Calculated properties

DFT-PBEsol gives CaYRh2 [Fm-3m, no. 225] (using the CaYPt2 cell parameters) an electron-phonon interaction constant lambda of 0.109 and an average distance an electron travels between collisions at room temperature of 31.73 nm.
DFT-PBEsol gives CuAl7 [Fmmm, no. 69] an electron-phonon interaction constant lambda of 0.465 and an average distance an electron travels between collisions at room temperature of 13.51 nm.
DFT-r2SCAN gives Ca3Ag2Cu [Cmmm, no. 65] an electron-phonon interaction constant lambda of 0.421 and an average distance an electron travels between collisions at room temperature of 8.004 nm.
DFT-r2SCAN gives TiTa2Pt [Ama2, no. 40] an electron-phonon interaction constant lambda of 0.295 and an average distance an electron travels between collisions at room temperature of 6.619 nm.
DFT-PBEsol predicts that Cu2STe [P-4m2, no. 115] ((100)-plane biaxial strain: +1.6%) has an electron-phonon interaction constant lambda of 0.540 and an average distance an electron travels between collisions at room temperature of 5.756 nm.
DFT-r2SCAN gives TaNiSi [F-43m] (remark: doubtful: two programs disagree under PBEsol) an electron-phonon interaction constant lambda of 1.205.
DFT-r2SCAN gives Ti3MoIr2 [Cmmm] an electron-phonon interaction constant lambda of 0.264 and an average distance an electron travels between collisions at room temperature of 13.60 nm.
DFT-PBEsol gives WIr2 [Cmcm, no. 63] (using the WNi2 cell parameters) an electron-phonon interaction constant lambda of 0.304 and an average distance an electron travels between collisions at room temperature of 11.22 nm.
DFT-r2SCAN gives CaMgAg4 [F-43m] an electron-phonon interaction constant lambda of 0.371 and an average distance an electron travels between collisions at room temperature of 10.70 nm.
DFT-r2SCAN gives AlZrZnSn [Pmmm] an electron-phonon interaction constant lambda of 0.693 and an average distance an electron travels between collisions at room temperature of 5.717 nm.
DFT-PBEsol gives Nb3Sn [Pm-3n] (on the lattice of Mo3Sn) (remark: doubtful) an electron-phonon interaction constant lambda of 2.018 and an average distance an electron travels between collisions at room temperature of 0.834 nm. Experimentally, unstrained Nb3Sn (Pm-3n) has an electron–phonon coupling constant of 1.6 (inversion of superconducting tunnelling spectra).
DFT-r2SCAN predicts that NbMo5 [Cmmm] (on the lattice of VMo5) has an electron-phonon interaction constant lambda of 0.306 and an average distance an electron travels between collisions at room temperature of 16.51 nm.
DFT-PBEsol gives Ru2RhNiAl4 [Pmm2, no. 25] (-3% [100] uniaxial strain) an electron-phonon interaction constant lambda of 0.094 and an average distance an electron travels between collisions at room temperature of 35.24 nm.
DFT-r2SCAN predicts that CaAgZnAl2 [Imm2] (on the lattice of SrAgZnAl2) has an electron-phonon interaction constant lambda of 0.607 and an average distance an electron travels between collisions at room temperature of 6.221 nm.
DFT-r2SCAN predicts that WZn [P21/m] has an electron-phonon interaction constant lambda of 0.243 and an average distance an electron travels between collisions at room temperature of 12.05 nm.
DFT-r2SCAN gives VW3 [Immm] an electron-phonon interaction constant lambda of 0.174 and an average distance an electron travels between collisions at room temperature of 24.23 nm.
DFT-r2SCAN predicts that Ta3W [Cmcm] (on the lattice of V3W) has an electron-phonon interaction constant lambda of 0.548 and an average distance an electron travels between collisions at room temperature of 8.833 nm.
DFT-r2SCAN predicts that TiNbAl [Imm2, no. 44] has an electron-phonon interaction constant lambda of 0.756 and an average distance an electron travels between collisions at room temperature of 2.121 nm.
DFT-r2SCAN predicts that Ca4Ni [Pm-3m, no. 221] has an electron-phonon interaction constant lambda of 0.122 and an average distance an electron travels between collisions at room temperature of 20.49 nm.
DFT-PBEsol predicts that AuSn2 [C2/c, no. 15] has an electron-phonon interaction constant lambda of 0.722 and an average distance an electron travels between collisions at room temperature of 7.131 nm.
DFT-r2SCAN gives ZrGe (zirconium monogermanide) [Fm-3m, no. 225] an electron-phonon interaction constant lambda of 0.178 and an average distance an electron travels between collisions at room temperature of 14.71 nm.
DFT-r2SCAN gives NbTi2MoB4 [Amm2, no. 38] an electron-phonon interaction constant lambda of 0.261 and an average distance an electron travels between collisions at room temperature of 10.38 nm.
DFT-PBEsol predicts that W3Mo [Fm-3m, no. 225] has an electron-phonon interaction constant lambda of 0.312 and an average distance an electron travels between collisions at room temperature of 14.92 nm.
DFT-r2SCAN predicts that Sr2TiAlO6 [Fm-3m, no. 225] (using the Sr2ZrAlO6 cell parameters) has an electron-phonon interaction constant lambda of 0.219 and an average distance an electron travels between collisions at room temperature of 4.313 nm.